monoclinic Ti2Au5As2 (Pc) by r2SCAN+rVV10 → mean atomic volume 17 Å³ per atom
tetragonal BaFe2As2 (I4/mmm) by DFT-PBEsol → mean atomic volume 19 Å³ per atom [lab value: volume = 20.43 Å³/atom (293 K, diffraction)]
monoclinic Li3In2Se4F (P21) by DFT (r2SCAN) → mean atomic volume 23 Å³ per atom
triclinic PtSi2O6 (P-1) by DFT (r2SCAN) → mean atomic volume 14 Å³ per atom
Sr5Ti3Si16N28 (P-43m) by DFT (r2SCAN) → mean atomic volume 11 Å³ per atom
monoclinic MgReN3 (C2/c) by DFT (r2SCAN) → mean atomic volume 22 Å³ per atom
rhombohedral Y6Co13Cu5 (R-3m) by DFT (r2SCAN) → mean atomic volume 15 Å³ per atom
tetragonal Ni5B3 (P4/ncc) by DFT (r2SCAN) → mean atomic volume 9 Å³ per atom
monoclinic NiBBi (P21/m) by r2SCAN+rVV10 → mean atomic volume 16 Å³ per atom
cubic Al3B2 (Pn-3m) by DFT (r2SCAN) → mean atomic volume 14 Å³ per atom
tetragonal MoCrB2 (I41md) by DFT (r2SCAN) → mean atomic volume 9 Å³ per atom
tetragonal MgAl2Se4 (I-42m) by r2SCAN+rVV10 → mean atomic volume 25 Å³ per atom